## Mg3Y3PdSi2 (P-62m, #189)
HSE06 results
density of states N(E) averaged over approximately EF ± 0.2 eV: 0.248 states/eV per atom

## SrNiP (P-6m2)
RPA@r2SCAN results
ΔEf: -0.9 eV per atom

## Pt2AuIn (P4/mmm, #123)
LDA results
lowest q = 0 optical phonon frequency ν_opt (minus sign if imaginary): 96.94 1/cm

## Ca3Al2As4 (C2/c), +2.4% biaxial strain in the (010) plane
r2SCAN results
remark: without LO-TO splitting
highest Γ-point phonon frequency: 357 1/cm

## Cu2GaBTe3Se (P1, #1)
r2SCAN results
directionally averaged hole effective mass (harmonic mean): 0.227 m0
maximum zone-centre phonon frequency ω_max of the modelled cell: 501.8 1/cm
energy relative to the composition-weighted average of Cu2GaBSe4 and Cu2GaBTe4 in their I-4 forms: 14.67 meV per atom

## Sc2HfTe4 (Cmmm, #65)
PBEsol results
remark: without LO-TO splitting
highest Γ-point phonon frequency: 242 1/cm

## CaZn3Ga (I4mm, #107)
PBEsol results
density of states N(E) averaged over approximately EF ± 0.2 eV: 0.384 states/eV per atom
Voigt–Reuss–Hill shear modulus: 27.40 GPa
aggregate Young's modulus Y (VRH): 72.03 GPa
C11: 96.39 GPa
C12: 36.68 GPa
C13: 55.08 GPa

## Mg2Cd2SSe3 (P3m1, #156), (11-20) biaxial strain, ε∥ = +2%, ε⊥ = 0
DD-r2SCANH results
computed band-gap energy: 2.7 eV

## Ta2WSiC4 (P3m1, #156), (0001) in-plane biaxial strain of +1.6%
MACE-MPA-0 (machine-learned potential) results
lowest q = 0 optical phonon frequency ν_opt (minus sign if imaginary): 53.46 1/cm

## BaSrTe2 (P4/mmm, #123), uniaxial strain ∥ [001]: +2%
r2SCAN results
mean strain normal to the load axis: -0.228 %

## InRhF6 (R-3)
r2SCAN results
computed Eg^dir: 2.197 eV

## SrMg2H6 (P4/mmm, #123), at 12 GPa
MS2 results
computed Eg^dir: 3.223 eV

## Cu2InAlS4 (I-42m)
mBEEF results
directionally averaged hole effective mass (harmonic mean): 0.630 m0

## Sb3AlN3P (P3m1), on the lattice of In3AlN3P
r2SCAN results
density of states N(E) averaged over approximately EF ± 0.2 eV: 0.313 states/eV per atom

## LiAgHgSiSe3Te (P1)
r2SCAN results
computed band-gap energy: 0.8 eV

## ruthenium monosilicide (Pnma, #62), in the NiSi lattice
HSE06 results
remark: without LO-TO splitting
highest Γ-point phonon frequency: 467 1/cm

## TaWMoAs3 (R3, #146), in the TaWMoP3 lattice
PET-OMat-S (machine-learned potential) results
lowest q = 0 optical phonon frequency ν_opt (minus sign if imaginary): 136.8 1/cm

## BeZnBr4 (I222)
r2SCAN+D3(BJ) results
maximum zone-centre phonon frequency ω_max of the modelled cell: 493.7 1/cm

## GeSn2Te3 (P-3m1, #164)
PBEsol results
cell volume per atom: 29 A^3/atom

## MgZn3O4 (P-43m, #215), uniaxial strain ∥ [001]: -1.5%
MN15 results
computed band-gap energy: 4.8 eV
expt.: Mg0.25Zn0.75O (alloy, wurtzite, P63mc): band gap 3.8 eV (film, 300 K, optical absorption)

## V2TiReS8 (Pmm2)
r2SCAN+D3(BJ) results
density of states N(E) averaged over approximately EF ± 0.4 eV: 0.198 states/eV per atom
spin polarization near EF: 50.78 %
largest local spin magnetic moment μ_spin: 0.900 μB

## Ga3AlP2Sb2 (R3m, #160), uniaxial strain ∥ [11-20]: +2.4%
CAM-B3LYP+SOC results
strain energy per atom: 5.260 meV per atom
axial stress under uniaxial loading (tensile positive): 2.791 GPa

## Hg2SeTe (P3m1, #156), in the Cd2SeTe lattice
TPSSh results
computed band-gap energy: 0.0 eV

## Ag2SnH6 (P-3m1, #164)
RPA@r2SCAN results
ΔEf: 0.6 eV per atom